First-principles data

1. Al14Mg3O24 (Cm): DD-r2SCANH excess of the smallest direct bandgap over the fundamental bandgap at the DD-r2SCANH level 0.15 eV
2. CuScSe2 (C2/m): r²SCAN theoretical band gap 0.9 eV
3. alpha-BeSO4: r2SCAN+rVV10 atomic volume 11 Å³/atom; vs experiment: volume = 11.59 Å³/atom (diffraction)
4. AlAg2Sr2 (Fdd2), (331) face: GGA-PBEsol surface formation energy 0.7 J m⁻²
5. MnSmB4 (Pbam): r²SCAN modulus of elasticity in shear 181 GPa, elastic modulus 405 GPa
6. FeCaBaN2 (C2/m), neutral vacant Fe site: r²SCAN change in total supercell magnetisation on introducing a vacancy 2 μB
7. Bi4Te5Se (Cm): HSE06 with spin-orbit coupling Eg,dir − Eg (HSE06+SOC) 0.07 eV, decrease in the HSE06 bandgap on including SOC 0.76 eV
8. MgPm2Se4 (Fd-3m): the study of doping limits (r2SCAN+rVV10, against HSE06's band edges) depth of the n-type pinning level below the bottom of the conduction band -0.85 eV, p-type Fermi level limit above Ev 0.61 eV